First-principles data

Crystal & Space group & System & experimental value & Theory & Remark & Formation energy [eV per atom] \\
\hline
Co₃NiCa₂Sr₂ & #6 & periodic 2/2 multilayer & - & r2SCAN meta-GGA & doubtful: it includes the strain energy of another functional's geometry & 0.2 \\
In₂Ru & #123 & - & - & r2SCAN meta-GGA & - & -0.2 \\
PtRh₃ & #139 & - & - & HSE06 hybrid DFT & doubtful: it includes the strain energy of another functional's geometry & 0.0 \\
CdAgNaSeS & #156 & periodic 3/3 multilayer & - & HSE06 hybrid DFT & - & -0.7 \\
Ga₂Au₆CaBa & #99 & periodic 1/1 multilayer & - & r2SCAN meta-GGA & - & -0.6 \\
ScZrLaSi & #38 & periodic 1/1 multilayer & - & r²SCAN+D3(BJ) & doubtful: it includes the strain energy of another functional's geometry & -0.5 \\
WNi2 & Cmcm & - & - & r2SCAN meta-GGA & - & 0.0 \\
Cu₂Pd₃Mg & #164 & - & - & r2SCAN meta-GGA & - & -0.4 \\
GaInPd₂ScLa & #10 & periodic 1/1 multilayer & - & r2SCAN meta-GGA & - & -0.8 \\
Ge₂BiAsSe₂ & #8 & periodic 1/1 multilayer & - & r2SCAN meta-GGA & doubtful: it includes the strain energy of another functional's geometry & -0.1 \\
CdSiAsP & #81 & periodic 2/2 multilayer & - & HSE06 hybrid DFT & - & -0.2 \\
MgCd₃S₄ & #160 & - & - & r2SCAN meta-GGA & - & -1.0 \\
A15 PdV₃ & - & - & - & GAM & - & 0.0 \\
RuNb₅ & #12 & - & - & r2SCAN meta-GGA & - & -0.2 \\
YLuTa2N4 & P-6m2 & 2 + 2 superlattice & - & MACE-MPA-0 (machine-learned potential) & - & -1.6 \\
CsRb2Au3As2 & R-3m & - & - & rSCAN & doubtful: it includes the strain energy of another functional's geometry & -0.6 \\
YGa2Sb & P4/mmm & - & - & HSE06 hybrid DFT & doubtful: it includes the strain energy of another functional's geometry & -0.6 \\
paramontroseite vanadium dioxide & #62 & - & V2O4 (α, P21/c): formation enthalpy -341.1 kcal/mol, or -2.465 eV/atom (298 K) & HSE06 hybrid DFT & doubtful: it includes the strain energy of another functional's geometry & -2.5 \\
Sn₂Ca₂AsP & #99 & - & - & DFT (PBEsol) & - & -0.8 \\
ScAlTe3 & Imm2 & 1 + 1 superlattice & - & DFT (PBEsol) & - & -0.6 \\
CoHfB₃ & #63 & - & - & r²SCAN+rVV10 & - & -0.7 \\
Li2Cd2Ag & P4/m & 1 + 1 superlattice & - & DFT (PBEsol) & - & -0.2 \\
Ni₂Co₂Ir & #83 & periodic 1/1 multilayer & - & DFT (PBEsol) & - & 0.0 \\
CoZrGe & #62 & - & - & HSE06 hybrid DFT & - & -0.6 \\
A15 V3Pt & Pm-3n & - & - & revTPSS & doubtful: it includes the strain energy of another functional's geometry & -0.4 \\
ZrSnGe2O8 & Cmmm & 1 + 1 superlattice & - & DFT (PBEsol) & - & -2.1 \\
Cu₂V₅Ta₅ & #51 & periodic 2/2 multilayer & - & r2SCAN meta-GGA & - & 0.1 \\
GaCoFeGe & #123 & periodic 2/2 multilayer & - & DFT (PBEsol) & - & -0.2 \\
AlCuV & #129 & - & - & rSCAN & doubtful: it includes the strain energy of another functional's geometry & -0.2 \\
ZnPdO₂ & #166 & - & - & MACE-MPA-0 (machine-learned potential) & - & -0.8 \\
Ni₃Ba & #166 & - & - & r2SCAN meta-GGA & doubtful: it includes the strain energy of another functional's geometry & 0.0 \\
NiNb & #51 & - & Nb6.5Ni6.5 (alloy, R-3m): formation enthalpy -0.2342 eV/atom (calorimetry) & RPA@r²SCAN & - & -0.1 \\